Computed values

[SevenNet-0+D3(BJ) (machine-learned potential)] AgAsNF (space group R3m): volume = 13.1 Å³ per atom
[PBEsol] monoclinic scandium indium gallium nitride (Sc2InGa3N6) (space group #6), -0.75% (010) biaxial strain: volume = 10.5 Å³ per atom
[PBE] rhombohedral Li4AgInSn2 intermetallic (space group #166), -0.75% [11-20] uniaxial strain: volume = 18.6 Å³ per atom
[PBE+U] cubic lead strontium titanium oxide (PbSrTi2O6) (space group #225): volume = 12.4 Å³ per atom
[r2SCAN] tetragonal lead strontium zirconium oxide (PbSrZr2O6) (space group #123): volume = 14.4 Å³ per atom
[PET-MAD-S 1.6 (machine-learned potential)] VTaC2 (space group P-6), at 20 GPa (remark: doubtful: it relaxed to a cell whose proportions differ from the given one's by over 8%): volume = 10.1 Å³ per atom
[PET-MAD-S 1.6 (machine-learned potential)] GeSb2Se4 (space group I-4m2): volume = 26.3 Å³ per atom
[PBE+U] hexagonal cesium potassium chromium fluoride (CsKCrF6) (space group #186): volume = 18.6 Å³ per atom
[PET-MAD-S 1.6+D3(BJ) (machine-learned potential)] hexagonal Ba3BPO3 (space group #194): volume = 22.1 Å³ per atom; vs lab value: volume 22.13 Å³/atom (diffraction)
[SevenNet-0 (machine-learned potential)] tetragonal lithium iron fluoride (LiFeF4) (space group #141), 2.5 GPa (remark: not the ground state): volume = 11.1 Å³ per atom
[r2SCAN+D4] tetragonal lithium hydroxide (space group #129), +2% (001) biaxial strain: volume = 8.7 Å³ per atom; vs lab value: unstrained LiOH (P4/nmm): volume 9.08 Å³/atom (diffraction)
[PBEsol] tetragonal Ga4N2PAs (space group #121): volume = 15.9 Å³ per atom